Computed values

We ran HSE06 on a nanosheet of ordered Sb2S1.5Se0.5Te (uniaxial strain εxx = +2%, x ∥ shortest lattice vector) and found that its calculated energy band gap is 1.0 eV.
When NbWO4 in Cmmm (-1.6% strain applied along the [100] axis) is calculated with r2SCAN, the calculated energy band gap is 0.0 eV.
We ran PBE on a sheet of BiSbSe3 (+1.5% biaxial strain in its plane) and found that its calculated energy band gap is 0.6 eV.
In experiments on unstrained IrO2 (rutile, P42/mnm), the band gap is 0 eV (metallic, no gap). We ran LAK on rutile-type IrO2 (under biaxial strain of -0.75% in the (001) plane) and found that its calculated energy band gap is 0.0 eV.
We ran PBE0@PBE on HfGe2SiO8 in Pm and found that its calculated energy band gap is 4.5 eV.
We ran PBE on a sheet of GeS and found that its calculated energy band gap is 1.8 eV.
We ran PBE on ordered Al0.5InGa0.5NAs in P2 (+0.8% strain applied along the [010] axis) and found that its calculated energy band gap is 0.0 eV.
We ran HSEsol on ZrTi3O8 in P2 (at 15 GPa) and found that its calculated energy band gap is 4.1 eV.
Experimentally, InBO3 (R-3c) has a band gap of 5.4 eV (powder). We ran HSE06@PBE on calcite-type InBO3 in R-3c and found that its calculated energy band gap is 4.6 eV.
When YbPd2Pb2 in I4/mmm (under an applied pressure of 4.5 GPa) is calculated with r2SCAN (remark: 4f levels left out), the calculated energy band gap is 0.0 eV.
We ran PBE+rVV10L on HfNbO4 in P-4m2 and found that its calculated energy band gap is 0.0 eV.
We ran PBE on In3ScO6 in R-3 (R-3-ordered, unlike-pair fraction 50%) and found that its calculated energy band gap is 2.2 eV.